Formula, Space group, Case, Method, Remark, Result, experiment
Ru6Ge2Si, P-6, -1% (0001) biaxial strain, DFT (PBEsol), -, unit-cell edge length a 6.076 Å; lattice parameter c 3.853 Å; crystal density 10.51 g cm⁻³; avg. NN distance r_NN 2.384 Å; minimum first-shell distance around Ru 2.292 Å; largest Ru–ligand distance in the first coordination shell 2.983 Å, -
D019 AlNi3, -, -, DFT (PBEsol), -, formation energy per atom -0.44 eV per atom, "AlNi3 (Cu3Au type, Pm-3m): formation enthalpy -37.6 kcal/mol"
ordered Hf0.5Ti0.5O2, Pmmm, [010] axis strained uniaxially by +0.75%, PET-OMat-S (machine-learned potential), -, cell volume per atom 11.8 A^3/atom, -
Zn2SiO4 phase II, -, [001] axis strained uniaxially by +2.4%, MACE-MPA-0 (machine-learned potential), -, cell volume per atom 11.9 A^3/atom, unstrained Zn2SiO4 (R-3): volume 12.42 Å³/atom (diffraction)
NiFeMn, Cm, -, vdW-DF, -, average DOS within approximately ±0.4 eV of the Fermi level 1.333 states/eV per atom; largest atomic spin magnetic moment 1.952 Bohr magnetons, -
MoVN2, P6_3/mmc, -, DFT (PBE), -, crystal density 7.772 g cm⁻³; avg. NN distance r_NN 2.096 Å; unit-cell edge length a 2.795 Å; lattice parameter c 11.05 Å; average of the 6 shortest interatomic distances from the V site 2.066 Å, -
KNbO3, Pm-3m, -1% biaxial strain in the (001) plane, DFT (PBEsol), -, cell volume per atom 12.5 A^3/atom, unstrained KNbO3 (P4mm): volume 12.98 Å³/atom (diffraction)
CoNaF3, Cmcm, -, DFT (PBEsol), -, crystal density 4.132 g cm⁻³; avg. NN distance r_NN 2.077 Å; unit-cell edge length a 2.959 Å; lattice constant b 10.23 Å; lattice parameter c 7.380 Å; average of the 6 shortest interatomic distances from the Co site 2.029 Å, -
ordered In0.5Ga0.5P, P4/mmm, -, LAK, -, average DOS within approximately ±0.2 eV of the Fermi level 0.306 states/eV per atom, -
ordered MgS0.5Se0.5, R3m, -, DFT-LDA, -, cell volume per atom 24.1 A^3/atom, -
ordered Mg0.5Hg0.25Zn0.25S, P4mm, -, DFT (PBEsol), without LO-TO splitting, maximum zone-center phonon frequency (no LO-TO splitting) 301 cm-1, -
B3PAs2, Imm2, +0.8% biaxial strain in the (100) plane, GFN1-xTB (tight binding), -, strain energy per atom 1.941 meV/atom; mean biaxial stress (tension positive) 3.011 GPa, -
K2NiF4-type MnSr2O4, -, [110] axis strained uniaxially by -1%, DFT (r2SCAN), doubtful, m_e* 0.39 mₑ, -
TiGeSi2O8, P3m1, pressurized to 5 GPa, DFT (PBEsol), -, cell volume per atom 18.9 A^3/atom, -
B2 RuAl, Pm-3m, -, DFT (PBEsol), -, bulk modulus 221 GPa, "bulk modulus 208 GPa (polycrystal, experimental column of Table 8)"
PdPtSbI, P3m1, -, DFT (PBEsol), -, average DOS within approximately ±0.2 eV of the Fermi level 0.444 states/eV per atom; average electron speed at the Fermi level 4.686 10⁵ m/s, -